First-principles data

r2SCAN gives the calcium tin oxide Ca3Sn2O7 (Cmc21, orthorhombic) a calculated band gap of 3.48 eV.
HSEsol predicts that Mg8Zn7GeSi16As32 (I-4, tetragonal) has a calculated band gap of 0.39 eV.
HSEsol gives MgHgCd2Se4 (I-42m) a calculated band gap of 1.51 eV.
Experiment gives SrIn2O4 (Pnma) a band gap of 3.6 eV (tunnel structure). GW (G₀W₀@r²SCAN) predicts that calcium ferrite-type strontium indate (start: r²SCAN) has a calculated band gap of 3.87 eV.
Experiment gives Cu2Nb8O21 (C2/m) a band gap of 1.65 eV (powder, UV-vis diffuse reflectance). HSE06 gives the copper niobium oxide Cu2Nb8O21 (C2/m, monoclinic) a calculated band gap of 2.11 eV.
HSEsol gives the scandium titanium oxide Sc2Ti2O7 (Fd-3m, cubic) a calculated band gap of 3.99 eV.
r²SCAN+rVV10 gives the lanthanum tin germanide La5Sn2Ge (Pbam, orthorhombic) a calculated band gap of 0.00 eV.
r2SCAN gives Y2CuGeBi (P63/mmc, hexagonal) a calculated band gap of 0.00 eV.
Experiment gives Lu2CdS4 (Fd-3m) a band gap of 2.5 eV (powder, 300 K, optical). r2SCAN gives Lu2CdS4 (Fd-3m) a calculated band gap of 1.56 eV.
HSE06 predicts that ordered Ba2Ge0.5Si0.5S4 (Pmc21, orthorhombic) has a calculated band gap of 3.57 eV.
HSE06 predicts that the gallium hafnium nitride GaHf3N2 (P63/mmc, hexagonal) has a calculated band gap of 0.00 eV.
PBEsol predicts that B11 TiAu (P4/nmm) has a calculated band gap of 0.00 eV.
r²SCAN+rVV10 gives the yttrium copper zinc arsenide YCuZnAs2 (P3m1, trigonal) a calculated band gap of 0.16 eV.
HSE06 predicts that InTeSe (C2/m, monoclinic) has a calculated band gap of 0.00 eV.
G0W0 with spin-orbit coupling predicts that ScSb3Te6 (P21/m, monoclinic) has a calculated band gap of 0.50 eV.
In experiments on ZnGa2GeN4 (alloy, P63mc), the band gap is 3.02 eV. r²SCAN+rVV10 predicts that ZnGa2GeN4 (Pmn21, orthorhombic) has a calculated band gap of 2.27 eV.